| crystal | symmetry | case | method | remark | result | experiment |
|---|---|---|---|---|---|---|
| trigonal LiSbTe₂ | P3̄m1 | -1% strain applied along the [0001] axis | vdW-DF-cx | without LO-TO splitting | maximum zone-center phonon frequency (no LO-TO splitting) 294 cm⁻¹ | - |
| trigonal ClCo₂N | P3m1 | - | PET-OMat-S (machine-learned potential) | - | heat of formation -0.02 eV atom⁻¹ | - |
| cubic BaCaHf₂O₆ | Fm3̄m | - | HSE03 | - | computed band-gap energy 4.99 eV | - |
| orthorhombic MgPbS₂ | Pmmn | +2% strain applied along the [100] axis | MACE-MPA-0 (machine-learned potential) | - | strain-induced change in total energy 2.208 meV/atom; uniaxial tensile stress (negative in compression) 1.555 GPa | - |
| trigonal S₇SeTaW₃ | P3m1 | biaxially strained by -1.5% in the (0001) plane | PBE+D3(BJ) | - | average volume per atom 17.6 Å³ per atom | - |
| InGa5N6 | Cm | +1% uniaxial strain along [001] | DFT-LDA | - | average volume per atom 11.9 Å³ per atom | - |
| monoclinic HfNb₂O₈W | C2/m | - | GGA-PBE | - | mean distance between the hafnium site and the 6 closest atoms 2.113 Å | - |
| monoclinic zirconium titanate (ZrTiO₄) | Pc | -0.75% strain applied along the [100] axis | GGA-PBEsol | - | lattice constant a 4.914 Å; b-axis length 4.971 Å; c 5.349 Å; density 5.194 g/cm3; mean nearest-neighbour (NN) spacing 1.909 Å; shortest Ti nearest-neighbour distance 1.834 Å | unstrained ZrTiO4 (orthorhombic, Pbcn): density 5.15 g/cm³ (theoretical density from unit cell) |
| orthorhombic FeIP | Pmn2₁ | -2% strain applied along the [010] axis | PBEsol+U | - | average volume per atom 17.3 Å³ per atom | - |
| MgMnSe2 | P-4m2 | - | TPSS | - | average electron effective mass 1.08 m₀ | - |
| Pb2TiSnO6 | I4mm | - | r²SCAN | - | m_h* (harmonic average over directions) 0.735 m₀ | - |
| monoclinic Hf₃N₆TiZr₂ | Cm | -1% strain applied along the [100] axis | GGA-PBE | - | longest Ti–neighbour distance in the first coordination sphere 2.265 Å; mean lateral strain ε_lat 0.212 % | - |
| hexagonal Cd₃CoTb₁₀ | P6₃/mmc | - | GGA-PBE | - | average volume per atom 28.1 Å³ per atom | - |
| tetragonal O₂SnZn | P4mm | - | HSE | - | computed band-gap energy 2.25 eV | - |
| InVSe4 | P21/c | +1% uniaxial strain along [010] | GGA-PBEsol | - | density of states N(E) averaged over approximately E_F ± 0.4 eV 0.532 states/eV per atom; spin polarization near E_F 14.33 %; maximum local spin moment 1.476 μB; strain-induced change in total energy 0.737 meV/atom; uniaxial tensile stress (negative in compression) 1.142 GPa | - |
| tetragonal Ba₂MnO₆Sc₂ | I4/mmm | - | GGA-PBE | - | computed band-gap energy 0.00 eV | - |
| hexagonal lanthanum oxysulphide | - | biaxially strained by -0.75% in the (0001) plane | RPBE | without LO-TO splitting | maximum zone-center phonon frequency (no LO-TO splitting) 386 cm⁻¹ | - |
| wittichenite BiCu₃S₃ | - | - | GGA-PBE | - | longest S–neighbour distance in the first coordination sphere 2.621 Å | - |
| monoclinic La₂LuO₆Y | Pm | in the La₂YScO₆ lattice | MS2 | - | average electron effective mass 0.60 m₀ | - |
| orthorhombic Mo₃NbTaTi | Cmm2 | [001], [010] shear strain component = +2.25% | PW91 | - | computed band-gap energy 0.00 eV | - |
| γ-TiAl | P4/mmm | - | r²SCAN | - | speed of sound (shear waves, polycrystal) 4.464 km/s; Debye temperature Θ_D from the average sound velocity 584.0 K | - |
| monoclinic AsNb₂P | Pc | +1.5% strain applied along the [001] axis | GGA-PBEsol | - | lattice constant a 4.770 Å; b-axis length 4.764 Å; c 6.296 Å; density 7.351 g/cm3; mean nearest-neighbour (NN) spacing 2.551 Å; shortest P nearest-neighbour distance 2.544 Å | - |
| A15 AuNb₃ | - | -2% strain applied along the [111] axis | GGA-PBEsol | - | average volume per atom 17.2 Å³ per atom | unstrained AuNb3 (Pm-3n): volume 17.66 Å³/atom (diffraction) |
| monoclinic AuBi₂Mg₄Sb₃ | Pm | - | GGA-PBE | doubtful | density of states N(E) averaged over approximately E_F ± 0.2 eV 0.090 states/eV per atom | - |